VASP (PBEsol, Makov-Payne) predicts that fourfold vacancy beside Sn and Sc in Y2O3 at Δμ(O) = −2 eV has a depth of the first electron of 2.60 eV, an optical depth of the first electron of 3.88 eV and a correlation energy U of -0.231 eV.

DFT-PBE gives trigonal Th10Sn7 [P-31m, no. 162] a density of 10.00 g/cm³, an energy above competing phases of 22 meV/atom, a cohesive energy of 5.53 eV/atom and a states at Fermi level of 0.88 per eV per atom.

the learned potential PET-MAD predicts that tetragonal Li3(SO4)Br [P4/nmm, no. 129] has a height above the crystal of the lowest other structure found, in a learned potential at its own relaxed structures of -49 meV per atom.

DFT-r2SCAN gives ZrGaSi2 [Cmcm] a net moment of 0.00 μB per atom.

RPBE gives the (11-21) hexagonal TiTcGe surface [P-62m, no. 189] an adsorption energy of N by RPBE of -1.40 eV.

DFT-PBE predicts that cubic PaRu [Pm-3m, no. 221] has a density of 13.78 g/cm³, a cohesive energy of 7.19 eV/atom and a states at Fermi level of 1.69 per eV per atom.

DFT-r2SCAN gives the (010) surface of ZrGaSb [Cmcm] a surface energy of 0.31 J/m².

DFT-r2SCAN gives palmierite-type strontium orthovanadate a volume of 14.1 Å³ per atom. Measurements on it find a volume of 14.10 Å³/atom (diffraction).

PET-MAD corrected by r2SCAN+rVV10, by classical dynamics gives monoclinic KCu3Te2 [C2/m, no. 12] (element: Cu, temperature: 600, vacancies: 4) a log10 of Cu's tracer diffusion coefficient (or its upper limit) at 600 K with 4% of its sites empty, in dynamics under a potential corrected by DFT of -6.69 cm²/s and a log10 of Cu's ionic conductivity (or its upper limit) at 600 K with 4% of its sites empty, in dynamics under a potential corrected by DFT of -1.64 S/cm.

r2SCAN+rVV10 predicts that trigonal RhTeI [P-3m1, no. 164] has a volume of 26.8 Å³ per atom.

r2SCAN+rVV10 predicts that B2 TiRu has a volume of 14.3 Å³ per atom. Experiment gives it a volume of 14.42 Å³/atom (diffraction).

DFT-PBE gives orthorhombic CsPt2Ge2 [Fmmm, no. 69] an energy above competing phases of -68 meV/atom.

DFT-r2SCAN predicts that rhombohedral LiInO2 (lithium indium oxide) [R-3m, no. 166] has a density of 5.86 g/cm³, an energy above competing phases of 19 meV/atom and a cohesive energy of 4.35 eV/atom.

VASP (PBEsol with hybrid band edges) predicts that ZnSe with 42% ZnS, doped with 10^20.47 cm⁻³ N, grown at 1000 °C with anion share 0.22 and 10^0 bar of hydrogen, annealed at 450 °C (remark: hydrogen from H2 or its compound with the anion, whichever gives it the lower chemical potential) has a log10 of the compensating charge per cm³ of 19.66 and a supersaturation of 0.513 eV.

r2SCAN+rVV10 predicts that the (210) tetragonal Yb2MgSi2 surface [P4/mbm, no. 127] has a surface energy of 1.48 J/m².

DFT-r2SCAN predicts that a neutral vacancy on the O sublattice in tetragonal KMnO4 (potassium permanganate) [I-42m, no. 121] (oxygen-rich environment) has a defect formation energy of 2.16 eV.

DFT-r2SCAN predicts that tetragonal CeFe2Si2 [I4/mmm, no. 139] has a net moment of 1.19 μB per atom.

DFT-PBEsol predicts that tetragonal NdNi2As2 [P4/nmm, no. 129] (remark: 4f moments left out) has a net moment of 0.00 μB per atom.

r2SCAN+rVV10 predicts that the (112) tetragonal ThPt3B surface [P4mm, no. 99] has a surface energy of 1.78 J/m².

r2SCAN+rVV10 predicts that beta-gallium selenide has a net moment of 0.00 μB per atom.

VASP (PBEsol with hybrid band edges) predicts that GaAs:Zn ([Zn] = 10^17.2 cm⁻³, growth temperature 550 °C, anion share 0.3) (remark: an upper limit) has a log10 of the compensating charge per cm³ of 12.

VASP (PBEsol with hybrid band edges) predicts that GaP:Zn ([Zn] = 10^17.24 cm⁻³, growth temperature 710 °C, anion share 0.5) (remark: in holes, at the solubility limit) has a log10 of the doping limit per cm³ of 18.79.

DFT-r2SCAN predicts that interstitial H in SmIrSi3 [I4mm] (remark: 4f moments left out) has a binding energy of one added H atom of -0.62 eV, a volume that one added H atom takes up of 4.3 Å³ and a change of the cell's net moment with one H atom added of 0.00 μB.

Our DFT code (PBEsol) gives CdTe: CdTe with 2 Cl added and 3 Te removed, in charge state +2, structure 1203f6 an energy from the start of -0.46 eV.